Calculated properties

HfAl2SrO6 (space group P4/mmm), at 5 GPa by PBEsol => calculated band gap 2.17 eV
HfTi4Se10 (space group P-3m1), at 4.5 GPa by WC => density of states within about 0.4 eV of the Fermi energy 0.295 states/eV per atom
fcc Ru by r2SCAN => cell volume per atom 13.6 Å^3/atom [measured: Ru (P63/mmc): volume = 13.57 Å³/atom (diffraction)]
Sr2HfTiO6 (space group Pmm2) by PBE => enthalpy of formation -3.26 eV per atom
laffittite (HgAgAsS3), +0.8% biaxial strain in the (010) plane by r2SCAN => cell volume per atom 22.9 Å^3/atom [measured: unstrained HgAgAsS3 (Cc): volume = 21.86 Å³/atom (diffraction)]
FeMnP2 (space group Pmn2_1) by r2SCAN => density of states within about 0.4 eV of the Fermi energy 0.583 states/eV per atom, electron spin polarization in an energy window around E_F -46.19 %, maximum spin magnetic moment on a single atom 1.108 μB
FeBrI (space group R3m) by rev-vdW-DF2 => cell volume per atom 27.2 Å^3/atom
Sn3PdAu2 (space group R-3c) by PBE => cell volume per atom 22.7 Å^3/atom
alpha-AlLiO2, -0.5% uniaxial strain along [0001] by rigid-ion Morse (force field) => cell volume per atom 7.9 Å^3/atom [measured: unstrained AlLiO2 (P41212): volume = 10.43 Å³/atom (345 K, diffraction)]
Pb2HfZrO6 (space group Pmm2), on the lattice of Pb2HfTiO6 by PBEsol => ⟨d_NN⟩ 2.097 Å, average Zr-site bond length (5 nearest neighbors) 2.018 Å
Ag2CoRu (space group Fm-3m) by PBE => density 10.10 g/cm^3, ⟨d_NN⟩ 2.717 Å, lattice parameter along the a axis 6.274 Å, average Ag-site bond length (8 nearest neighbors) 2.717 Å
L12 ScAl3 (space group Pm-3m) by PBE => density of states within about 0.2 eV of the Fermi energy 0.340 states/eV per atom, Fermi velocity averaged over the Fermi surface 6.989 10⁵ m/s, orientationally averaged unscreened plasma frequency 5.704 eV, mean ρ_0 × λ over crystal directions 13.30 10⁻¹⁶ Ω m²
InS (space group P63/mmc), started as P63/mmc by optB86b-vdW => cell volume per atom 26.6 Å^3/atom [measured: InS (Pnnm): volume = 23.29 Å³/atom (diffraction)]
AlScN2 (space group R-3m) by rev-vdW-DF2 => minimum optical phonon frequency ω_min at the Γ point (imaginary modes negative) 211.2 cm^-1
AlHf2C3 (space group P-3m1) by PBEsol => cell volume per atom 11.5 Å^3/atom
SnRuBa2O6 (space group P4/mmm), +1% biaxial strain in the (001) plane by HSEsol => calculated band gap 0.00 eV
NbZrHfN3 (space group P3m1), +3% uniaxial strain along [0001] by PBEsol => density of states within about 0.2 eV of the Fermi energy 0.340 states/eV per atom, tension-positive uniaxial stress 9.972 GPa
BiSbSeTe2, 2D sheet, -1% biaxial strain in its plane by PET-OMAD-S (machine-learned potential) => ΔE vs. the undeformed cell 1.250 meV per atom, average in-plane stress (tensile positive) -0.663 N/m
NiLaSi (space group I4_1md) by PBE => density of states within about 0.2 eV of the Fermi energy 0.772 states/eV per atom
NiPtHf2Ge2 (space group P-4m2), -1% biaxial strain in the (001) plane by PBE => ΔE vs. the undeformed cell 2.481 meV per atom, mean in-plane stress σ_∥ (positive = tensile) -2.164 GPa
Ti3ZrN4 (space group Cmmm), -0.8% biaxial strain in the (001) plane by r2SCAN => longest Ti bond length in the first coordination shell 2.168 Å, relative change in the (001) interplanar spacing 0.509 %
Pb3SrNb2O9 (space group P-3m1) by BLYP => electron effective mass m* 0.51 m0
GaV2N (space group P6_3/mmc), +2% uniaxial strain along [0001], other dimensions held by PBE => ⟨d_NN⟩ 2.193 Å, d_min(N–first shell) 2.009 Å, longest N bond length in the first coordination shell 2.009 Å
SnZrSe4 (space group P2/m) by PBE+D3(BJ) => Hill shear modulus 17.00 GPa, Young's modulus (Voigt–Reuss–Hill average) 43.95 GPa